{"compound": "rock-salt EuSe", "space_group": "Fm-3m", "method": "PBEsol", "volume per atom [Å³ per atom]": 26.6, "experiment": "volume = 29.66 Å³/atom (diffraction)"}